DFT results

| crystal | space group | case | theory | average volume per atom [Å^3/atom] | measured |
|---|---|---|---|---|---|
| Hf2TiSe3Te3 | P3m1 | - | HSE06+D3(BJ) | 24.8 | - |
| MgPt2In | P4/mmm | - | HSE06 | 16.5 | - |
| Ag2Au | I4/mmm | - | AM05 | 16.7 | - |
| Nb3V3AlSn | R3 | - | PET-OMAD-S (machine-learned potential) | 15.9 | - |
| GaN | R3m | -0.8% biaxial strain parallel to (0001) | GFN1-xTB (tight binding) | 12.8 | unstrained GaN (P63mc): volume = 11.52 Å³/atom (diffraction) |
| LaZrNi4Ga2 | P-6m2 | - | vdW-DF3-opt2 | 16.0 | - |
| PtCl3I | C2/m | -1.2% biaxial strain in the (001) plane | PET-MAD-S 1.6+D3(BJ) (machine-learned potential) | 24.6 | - |
| KNaLiSb | R3m | - | PBEsol | 31.7 | - |
| B5PAsSb3 | R3m | -1.5% biaxial strain parallel to (10-10) | HSE06 | 15.3 | - |
| RbLiBr2 | P4/nmm | - | PBEsol | 30.0 | RbLiBr2 (Cmcm): volume = 31.56 Å³/atom (diffraction) |
| low cristobalite (SiO2) | - | -1% biaxial strain parallel to (110) | r2SCAN | 14.0 | unstrained SiO2 (P41212): volume = 14.11 Å³/atom (10 K, diffraction) |
| Mo5Ru3 | Cmmm | - | SCAN+rVV10 | 14.8 | - |
| Ti2AuAgAl2 | P-6m2 | - | PBEsol | 16.0 | - |
| PtNi2Si3 | P4/mmm | - | r2SCAN+rVV10 | 12.0 | - |
| YMn2O6 | P-31m | - | HSE06 | 11.2 | - |
| LiAlGe | F-43m | - | optB88-vdW | 18.4 | volume = 17.81 Å³/atom (293 K, diffraction) |
| TiSe3 | P21/m | - | LDA | 20.1 | - |
| Zr3ScAu4 | I4mm | - | rVV10 | 20.6 | - |
| InAl4N2P3 | R3m | +3% biaxial strain parallel to (10-10) | r2SCAN+rVV10 | 17.8 | - |
| AgAuSn8 | C222 | +2% biaxial strain parallel to (100) | r2SCAN+SOC | 26.1 | - |
| Co3Pt6Cu2Ni | C2/m | - | EAM (force field) | 12.8 | - |
| W2IrCo | I4/mmm | - | HSE06 | 13.8 | - |
| Co4CuAgAl2 | Cmmm | +4.5% biaxial strain in the (001) plane | r2SCAN | 13.4 | - |
| CsOsF6 | R-3m | - | PBEsol+U | 18.6 | - |